First-principles data

According to DFT-PBE, Ag₆InSn [P4/mmm] (+3% biaxial strain in the (001) plane, other dimensions held) has a D(E) averaged from about 0.2 eV below to about 0.2 eV above EF of 0.305 states/eV per atom.

According to PBE+D3(BJ), Mo₂ReS₈W [Pmm2] (+1% uniaxial strain along [100]) has a theoretical band gap of 0.00 eV.

According to hybrid DFT (HSE06), rutile O₂Sn (+1.6% uniaxial strain along [001], other dimensions held) has a theoretical band gap of 2.59 eV. Experimentally, unstrained O2Sn (P42/mnm) has a band gap of 3.5 eV (approximate).

At the DFT-PBEsol level, Rb2AgSbCl6 [Fm-3m] (-2.4% biaxial strain in the (111) plane) shows a mean atomic volume of 28.5 A^3/atom.

At the DFT (r2SCAN) level, NbO₈Ti₂V [Cm] (remark: doubtful: it includes the strain energy of another functional's geometry) shows a heat of formation of -2.98 eV atom⁻¹.

At the MACE-MPA-0 (machine-learned potential) level, Ba₂O₉PbSn₃ [P4/mmm] (+3% uniaxial strain along [100]) shows a strain energy of 7.449 meV/atom and an applied uniaxial stress (σ > 0 for tension) of 5.314 GPa.

At the GFN1-xTB (tight binding) level, MoSSe [P-6m2] (P-6m2 order with 30% unlike pairs) (remark: doubtful: it relaxed to a cell whose proportions differ from the given one's by over 8%) shows an energy relative to the P3m1 ordering of -11.11 meV/atom.

According to SevenNet-0 (machine-learned potential), Hf₂O₆PbSr [P4/mmm] has a compression modulus of 167 GPa.

At the DFT-PBEsol level, AgS₂V [C2/m] shows a mean atomic volume of 16.4 A^3/atom.

At the DFT (LDA) level, Al₄As₇Ga₃ [R3m] (R3m order with 14% unlike pairs) (remark: doubtful: it includes the strain energy of another functional's geometry) shows a heat of formation of -0.42 eV atom⁻¹.

At the RPBE+D3 level, ordered AlAs₀.₅Sb₀.₅ [P-4m2] (on the lattice of Ga2AsSb) (remark: without LO-TO splitting) shows a highest phonon wavenumber at q = 0 (without LO–TO splitting) of 356 1/cm.

At the LDA (VWN) level, ordered Mg₀.₅Zn₀.₅S₀.₅Se₀.₅ [P3m1] (+0.8% uniaxial strain along [0001]) shows a theoretical band gap of 1.70 eV.

According to DFT-PBE, wolframite NiO₄W (-1.5% biaxial strain in the (001) plane) has an electron band mass of 0.84 mₑ.

According to B3PW91, ordered Cd₀.₅Zn₀.₅Se [P3m1] has a theoretical band gap of 1.91 eV. In the lab, Cd0.5Zn0.5Se (alloy, F-43m) shows a band gap of 2.1 eV (experimental value quoted from Adachi's 2009 compilation).

According to DFT-PBEsol, Cr₂CuScSe₆ [R3] (on the lattice of CuAlCr2Se6) has a theoretical band gap of 0.00 eV.

At the DFT (r2SCAN) level, MoP₂ [C2/m] shows a D(E) averaged from about 0.2 eV below to about 0.2 eV above EF of 0.209 states/eV per atom.

At the DFT-PBEsol level, Cu₄KS₃ [P4/mmm] shows a heat of formation of -0.45 eV atom⁻¹.

At the DFT-PBEsol level, ordered BaZr₀.₅Ti₀.₅O₃ [Amm2] shows a mean atomic volume of 13.9 A^3/atom.

According to hybrid DFT (HSE06), MoO₆Te [P4mm] has a theoretical band gap of 1.29 eV.

According to WC, InNa3Se2 [Pmmm] has a heat of formation of -0.63 eV atom⁻¹.

At the PBE+D3(BJ) level, O₂Si [P3₂21] (at 9 GPa) shows a theoretical band gap of 6.31 eV. In the lab, O2Si (quartz, P3121) at ambient pressure shows a band gap of 9.0 eV (approximate).

According to DFT-PBEsol, BiClF₂La₂ [P4mm] has a theoretical band gap of 0.18 eV.

According to DFT (LDA), O₄RuV [Cmmm] (on the lattice of NbRuO4) has a theoretical band gap of 0.00 eV.

At the PET-OMat-S (machine-learned potential) level, CoNiV₆ [Pm-3] (+2% uniaxial strain along [001]) shows a strain energy of 4.852 meV/atom and an applied uniaxial stress (σ > 0 for tension) of 6.115 GPa.

At the DFT-PBEsol level, Ca₂GeO₆Zr [Amm2] shows a softest optical mode frequency at q = 0 (negative if unstable) of 56.73 1/cm.

According to PBE+D3(BJ), GeN₂Zn [R3m] has a mean atomic volume of 11.8 A^3/atom. Experimentally, GeN2Zn (Pna21) has a volume of 11.40 Å³/atom (diffraction).

At the hybrid DFT (HSE06) level, a two-dimensional (2D) nanosheet of Br₂Co shows a theoretical band gap of 3.51 eV.

At the DFT-PBE level, a two-dimensional (2D) nanosheet of As₂Se₃ (+1.6% uniaxial strain along a shortest lattice vector) shows an IP of 5.00 eV.

At the DFT-PBE level, Co₃RhRu₂Ta₂ [C2/m] shows a D(E) averaged from about 0.2 eV below to about 0.2 eV above EF of 0.975 states/eV per atom.

According to SevenNet-l3i5+D3(BJ) (machine-learned potential), AlLiSe₂ [Pna2₁] has a heat of formation of -1.07 eV atom⁻¹.

At the DFT-PBEsol level, C₂MoV [P4/mmm] (+2.25% biaxial strain in the (110) plane) shows a D(E) averaged from about 0.2 eV below to about 0.2 eV above EF of 0.605 states/eV per atom and an average band velocity magnitude at EF of 5.033 10⁵ m/s.

According to DFT-PBEsol, CrNaSe₂ [R-3m] (on the lattice of NaCrS2) has an electron band mass of 0.56 mₑ.